DFT results

NaO [P-62m]
functional: PET-OMat-S (machine-learned potential)
volume: 12.8 Å³ per atom
experimental value: volume = 12.48 Å³/atom (diffraction)

CaAl2SnO6 [R32], at 15 GPa
functional: rigid-ion Morse (force field)
volume: 9.4 Å³ per atom

SiO2 [C2/c], -1.5% uniaxial strain along [001]
functional: DFT (PBE)
volume: 15.3 Å³ per atom
experimental value: unstrained SiO2 (C2/c): volume = 17.22 Å³/atom (diffraction)

ordered Sn0.4Si0.6C [R3m], +2% biaxial strain in the (10-10) plane
functional: DFT (PBEsol)
volume: 12.9 Å³ per atom

Ni6Si2Ge [P-6]
functional: SevenNet-l3i5 (machine-learned potential)
remark: doubtful: it relaxed to a cell whose proportions differ from the given one's by over 8%
volume: 11.5 Å³ per atom

ZrMoSiN [R3m]
functional: DFT (PBE)
volume: 14.5 Å³ per atom

HfVO4 [P4/mmm], at 12 GPa
functional: DFT (PBEsol)
volume: 9.3 Å³ per atom

CoFe [R-3m]
functional: DFT (PBE)
volume: 11.3 Å³ per atom
experimental value: CoFe (Pm-3m): volume = 11.66 Å³/atom (diffraction)

ordered W0.25Mo0.75N [C2/m], +1.5% uniaxial strain along [010]
functional: r2SCAN meta-GGA
volume: 10.1 Å³ per atom

TiCrP [P-62m]
functional: r2SCAN meta-GGA
volume: 12.6 Å³ per atom
experimental value: volume = 12.96 Å³/atom (diffraction)

ordered Zn0.5Cd0.5Bi2O6 [Pm], +1.6% biaxial strain in the (100) plane
functional: DFT (PBE)
volume: 14.8 Å³ per atom

Cs2LiInCl6 [P4/mmm], +3.6% uniaxial strain along [110]
functional: PET-MAD-S 1.6+D3(BJ) (machine-learned potential)
volume: 28.2 Å³ per atom
experimental value: unstrained Cs2LiInCl6 (R-3m): volume = 28.02 Å³/atom (diffraction)

Re3B [Cmcm]
functional: r2SCAN meta-GGA
volume: 12.3 Å³ per atom
experimental value: volume = 12.21 Å³/atom (diffraction)

AuAg [R-3m]
functional: EAM (force field)
volume: 16.8 Å³ per atom

Fe3Co2O5 [R-3m]
functional: DFT (PBEsol)
volume: 9.4 Å³ per atom

CdZn2O3 [I-4m2]
functional: PET-OMat-S (machine-learned potential)
volume: 13.8 Å³ per atom